First-principles data

| Formula | Symmetry | Case | Method | Remark | Result | experiment |
|---|---|---|---|---|---|---|
| TiIn2ZnO6 | R3 | ε_[0001] = -3%, uniaxial | r²SCANh | - | calculated smallest direct gap 4.015 eV | - |
| Mg2Cd3S5 | Cm | - | DFT-r2SCAN | - | formation energy -1.2 eV/atom | - |
| Cu2Ni3Ba | P6/mmm | - | DFT-PBEsol | doubtful: two programs disagree under PBEsol | resistivity times mean free path, ρλ (along c) 21.00 10⁻¹⁶ Ω m² | - |
| PdYLiGe | F-43m | - | DFT-PBEsol | - | electron effective mass 0.39 m_e | - |
| HfW2N3 | R32 | - | DFT-r2SCAN | - | resistivity at 300 K 49 μΩ cm | - |
| LaInSiSn | Pmmm | in the LaInGaSn lattice | r²SCAN+SOC | - | calculated band gap 0.0 eV | - |
| ordered TiSn0.5Ge0.5O4 | Cmmm | in the Hf2SnGeO8 lattice | DSH | - | calculated smallest direct gap 3.541 eV | - |
| indium(II) telluride-II | - | ε_[111] = -2%, uniaxial | HISS | - | density of states within about 0.2 eV of the Fermi level 0.434 states/eV per atom; mean Fermi velocity 10.26 10⁵ m/s; energy relative to the unstrained cell 1.727 meV/atom; uniaxial stress, positive in tension -0.671 GPa | - |
| wurtz-stannite GaCd2AgSe4 | Pmn2_1 | - | DFT-r2SCAN | - | volume 27 Å³/atom | - |
| Zn3SeTe2 | Imm2 | - | DFT (LDA) | doubtful: it includes the strain energy of another functional's geometry | formation energy -0.5 eV/atom | - |
| Ga2La3 | I4/mmm | in the La3Cd2 lattice | DFT-HSE06 | without LO-TO splitting | highest zone-center phonon 110 cm-1 | - |
| AuCu2Y2Ca | I4mm | - | DFT-r2SCAN | - | density 6.805 g/cm³; mean distance to the nearest neighbour 2.989 Å; lattice constant a 4.989 Å; lattice constant c 21.26 Å; mean distance from the Cu site to its first shell of neighbours 3.237 Å | - |
| LiAuTiMg | F-43m | - | rVV10 | without LO-TO splitting | highest zone-center phonon 369 cm-1 | - |
| SnSi2Ge3 | P3m1 | - | GFN1-xTB (tight binding) | without LO-TO splitting | highest zone-center phonon 423 cm-1 | - |
| InRhHf4 | P4/mmm | - | PET-OMAD-S (machine-learned potential) | - | lowest optical phonon at the zone centre (negative if imaginary) 56.97 cm⁻¹ | - |
| Cu3AsS4 | P-43m | +2% biaxial strain in the (111) plane | optB86b-vdW | - | density of states within about 0.2 eV of the Fermi level 0.367 states/eV per atom | - |
| ordered Cd0.25Zn0.75Te | P-4m2 | +1.6% (001) biaxial strain, out-of-plane dimension fixed | r²SCAN+D3(BJ) | - | mean electronic relative permittivity 7.868; long-wavelength refractive index (mean over directions) 2.805 | - |
| ZnRh3 | P6_3/mmc | in the Cu3Zn lattice | DFT-PBEsol | - | resistivity from phonons at 300 K (in the basal plane) 17.77 μΩ cm; resistivity from phonons at 300 K (along c) 35.90 μΩ cm; electron-phonon coupling constant λ 0.439; electrons' mean free path at 300 K 4.822 nm | - |
| Lu6P3TeSe2 | C2/m | - | DFT-PBEsol | - | lowest optical phonon at the zone centre (negative if imaginary) 71.49 cm⁻¹ | - |
| Ta2O5 (ditantalum pentoxide) | C2/m | under 3 GPa | B1WC | - | calculated smallest direct gap 3.414 eV | Ta2O5 (Amm2) at ambient pressure: band gap = 4.0 eV (powder, diffuse reflectance) |
| A15 AuZr3 | - | - | DFT-HSE06 | - | volume 21 Å³/atom | volume = 20.64 Å³/atom (diffraction) |
| In3Ga3As2Sb4 | P3m1 | - | SevenNet-l3i5 (machine-learned potential) | - | volume 31 Å³/atom | - |
| BaMg2Au | R3m | - | SCAN | - | density of states within about 0.2 eV of the Fermi level 0.606 states/eV per atom; mean Fermi velocity 5.173 10⁵ m/s | - |
| SrAgZn | P4/nmm | - | PET-MAD-S 1.6 (machine-learned potential) | - | bulk modulus 35 GPa | - |